- lead metavanadate in P-31m: r2SCAN formation energy from the elements -2.2 eV/atom; vs lab value: PbV2O6 (Pnma): formation enthalpy = -1842 kJ/mol (room-temperature solution calorimetry)
- NaCu₄As₂ in R-3m: r2SCAN spin polarization of the current (negative for minority spin) 0.0 %, ħω_p (minimum over directions) 0.68 eV, maximum plasma frequency over all directions 5.08 eV, resistivity–MFP product 19.3 10⁻¹⁶ Ω m², best-axis ρλ product 13.0 10⁻¹⁶ Ω m², worst-axis ρλ product 512.2 10⁻¹⁶ Ω m²
- Zr₂TiTc₂ in I4/mmm: PBEsol ω_log 14.9 meV, defect-free London length λL 62 nm, ξ0 (clean limit) 25 nm, relative spread of the superconducting gap Δk across the Fermi surface 66 %, λ × mean-squared phonon energy 288 meV²
- full-Heusler LiIrGa₂: r2SCAN formation energy from the elements -0.5 eV/atom
- Cu₄SiS₄ in P2₁/c: r2SCAN formation energy from the elements -0.4 eV/atom
- barium sulfate in I4₁/amd: r2SCAN calculated density 4.48 g cm⁻³, energy above the lowest-energy combination of other phases 38 meV atom⁻¹, E_coh 5.14 eV/atom; vs lab value: BaSO4 (Pnma): cohesive energy = 2929 kJ/mol (298 K, enthalpy of atomisation at 298.15 K); BaSO4 (rhombic, Pnma): density = 4.5 g/cm³
- CsCuS in Cmcm: DD-r2SCANH with spin-orbit coupling bandgap difference (lowest direct − fundamental, DD-r2SCANH) 0.15 eV
- SrAl₆Si₄ in R-3c, wavelength: 350, thickness: 10: PBEsol CIELAB b* 1, chroma C* 1, solar absorption efficiency of a flat surface 18 %, luminous transmittance in daylight (10 nm film) 10 %, width of the photon-energy interval showing hyperbolic behaviour 0.00 eV, polarization contrast in reflectance at 350 nm 1 points
- BaMg2Sb2 in P-3m1: r2SCAN+rVV10, averaged at 300 K avg. mh* 0.48 m_0
- ordered CoSeI₀.₅Cl₀.₅ in Pmm2: r2SCAN+rVV10, from the optical spectrum Drude plasma frequency 1.65 eV
- YbOs₂P₂ in I4/mmm: r2SCAN volume 16 Å3/atom
- La₆Ge₂I₃Br₄ in C2/m: r2SCAN+rVV10 calculated density 5.20 g cm⁻³, energy above the lowest-energy combination of other phases 29 meV atom⁻¹, E_coh 4.60 eV/atom, DOS at the Fermi level 0.34 per eV per atom
- K2BeSe2 in Ibam: r2SCAN+rVV10 net magnetic moment μ 0.0 μB/atom
- CaY₂Al₂ in Pmmn: r2SCAN formation energy from the elements -0.3 eV/atom
- strontium zinc tantalate in P-3m1: r2SCAN r2SCAN electronic dielectric constant 4.21
- Sr₂Zr(CN₂)₄ in Pmna: r2SCAN formation energy from the elements -0.8 eV/atom